{"formula": "MnPt₃", "sg": "P4/mmm, #123", "case": "+2.4% equibiaxial strain in (001)", "xc": "optB88-vdW+SOC", "D(E) averaged from about 0.4 eV below to about 0.4 eV above E_F [states/eV per atom]": 0.892, "maximum site-projected spin moment [μ_B]": 3.252, "largest absolute orbital contribution to an atom's magnetic moment [μ_B]": 0.057, "expt.": "unstrained MnPt3 (Cu3Au type, Pm-3m): ordered moment = 3.6 μB (for Mn, 77 K, neutron diffraction and magnetization)"}
{"formula": "Ti5Cr", "sg": "Cmmm", "case": "+3% shear strain between [001] and [010]", "xc": "GGA-PBEsol", "D(E) averaged from about 0.2 eV below to about 0.2 eV above E_F [states/eV per atom]": 1.302, "E(ε) − E(0) [meV/atom]": 1.879, "shearing stress [GPa]": 1.319}
{"formula": "Nb₂PtV", "sg": "P4₂/mmc, #131", "case": "spin-unpolarized", "xc": "HSE", "calculated energy gap [eV]": 0.0}
{"formula": "delafossite ScCuO2", "sg": "R-3m", "case": "+4.5% biaxial strain in the (0001) plane", "xc": "HSE", "average volume per atom [Å^3/atom]": 14, "expt.": "unstrained ScCuO2 (R-3m): volume = 12.75 Å³/atom (diffraction)"}
{"formula": "As₄In₅P", "sg": "Imm2, #44", "xc": "r²SCAN", "average volume per atom [Å^3/atom]": 28}
{"formula": "F₈Ga₂Pd", "sg": "C2/m, #12", "case": "under 4 GPa", "xc": "mBJ", "calculated minimum direct energy gap [eV]": 1.694}
{"formula": "Ni₇Pt", "sg": "P6̄m2, #187", "case": "under biaxial strain of +2.4% in the (0001) plane, other dimensions fixed", "xc": "r²SCAN", "remark": "doubtful", "E(ε) − E(0) [meV/atom]": 18.32}
{"formula": "Ge₃O₈Sn", "sg": "C2/m, #12", "case": "-1% uniaxial deformation along [100]", "xc": "r²SCAN", "harmonic mean of the directional hole effective masses [m_0]": 1.373, "E(ε) − E(0) [meV/atom]": 0.669, "tension-positive uniaxial stress [GPa]": -1.847}
{"formula": "C₆H₉N₃Te₂", "sg": "P2₁, #4", "xc": "HSE06+D3", "average volume per atom [Å^3/atom]": 13}
{"formula": "TiV₅", "sg": "P3̄m1, #164", "xc": "r²SCAN", "average volume per atom [Å^3/atom]": 14}
{"formula": "AsN2F5", "sg": "Immm", "xc": "r²SCAN+D3(BJ)", "electron effective mass m* [m_0]": 1.37}
{"formula": "BaCaFeO₆Sr", "sg": "F4̄3m, #216", "xc": "SCAN", "net spin moment [Bohr magnetons per atom]": 0.4}
{"formula": "AlCd₂", "sg": "Immm, #71", "xc": "OFR2", "D(E) averaged from about 0.4 eV below to about 0.4 eV above E_F [states/eV per atom]": 0.355}
{"formula": "AsMg₂N₃", "sg": "Cmc2₁, #36", "case": "[100]–[001] shear strain: +3.38%", "xc": "DD-r²SCANH", "calculated minimum direct energy gap [eV]": 5.019, "median photon energy of the optical transitions [eV]": 10.31}
{"formula": "RbHg2ScTe4", "sg": "I222", "xc": "vdW-DF-cx", "remark": "doubtful: it includes the strain energy of another functional's geometry", "formation enthalpy [eV per atom]": -0.6}
{"formula": "Au₇Ni₂", "sg": "P3̄1m, #162", "xc": "GGA-PBEsol", "bulk elastic modulus [GPa]": 181}
{"formula": "Al₂Au₂HfNi₂Zr", "sg": "P3m1, #156", "xc": "SCAN", "average volume per atom [Å^3/atom]": 16}
{"formula": "Fe₂Ni₃V", "sg": "P4/mmm, #123", "case": "+1.6% equibiaxial strain in (001)", "xc": "GGA-PBEsol", "remark": "doubtful", "E(ε) − E(0) [meV/atom]": 5.119}
{"formula": "Cs₃Te₄V", "sg": "I4̄3m, #217", "xc": "vdW-DF3-opt2", "electron effective mass m* [m_0]": 0.98}
{"formula": "Br₅Pb₄Sb", "sg": "C2/m, #12", "xc": "GGA-PBEsol", "electron effective mass m* [m_0]": 0.43}
{"formula": "TiCuB", "sg": "P-3m1", "case": "-1.5% biaxial strain in the (0001) plane", "xc": "GGA-PBEsol", "E(ε) − E(0) [meV/atom]": 5.401, "mean biaxial stress (tension positive) [GPa]": -4.922}
{"formula": "SSe₅V₃", "sg": "Cm, #8", "xc": "r²SCAN+D3(BJ)", "calculated energy gap [eV]": 0.2}
{"formula": "Ca₂O₆ScTa", "sg": "P4/mmm, #123", "xc": "r²SCAN", "crystallographic density D_x [g/cm3]": 5.162, "⟨d_NN⟩ [Å]": 2.107, "cell parameter a [Å]": 4.000, "c lattice constant [Å]": 8.085, "mean distance between the calcium site and the 12 closest atoms [Å]": 2.854}
{"formula": "Sr2CoO3Cl", "sg": "P4/nmm", "case": "spins ferromagnetic", "xc": "rMS-RPBEl", "net spin moment [Bohr magnetons per atom]": 0.3}
{"formula": "Ag₃Hf₅", "sg": "P4/mmm, #123", "xc": "r²SCAN", "crystallographic density D_x [g/cm3]": 12.57, "⟨d_NN⟩ [Å]": 2.993, "cell parameter a [Å]": 3.162, "c lattice constant [Å]": 16.07, "mean distance between the silver site and the 8 closest atoms [Å]": 2.995}
{"formula": "Au₂PdSn₄", "sg": "R3̄m, #166", "xc": "PET-OMat-S (machine-learned potential)", "formation enthalpy [eV per atom]": -0.2}
{"formula": "Ge₅Ni₂Pt₃Ti₅", "sg": "C2, #5", "xc": "vdW-DF-cx", "calculated minimum direct energy gap [eV]": 0.882}
{"formula": "Mn3N", "sg": "P6322", "case": "-1.6% biaxial strain in the (10-10) plane", "xc": "r²SCAN", "net spin moment [Bohr magnetons per atom]": 2.3}
{"formula": "C6H6N4O2", "sg": "P-1", "case": "-1% biaxial strain in the (100) plane", "xc": "r²SCAN+D3(BJ)", "average volume per atom [Å^3/atom]": 9, "expt.": "unstrained C6H6N4O2 (P-1): volume = 9.31 Å³/atom (153 K, diffraction)"}
{"formula": "cassiterite (O₂Sn)", "case": "-1.5% equibiaxial strain in (100)", "xc": "GGA-PBEsol", "average volume per atom [Å^3/atom]": 12, "expt.": "unstrained O2Sn (P42/mnm): volume = 11.92 Å³/atom (diffraction)"}
{"formula": "WRu8", "sg": "I4/mmm", "xc": "HSE", "average volume per atom [Å^3/atom]": 14}
{"formula": "CrO₂S₃Sb₂", "sg": "I4/mmm, #139", "case": "(110)-layered antiferromagnetic order", "xc": "HISS", "net spin moment [Bohr magnetons per atom]": 0.0}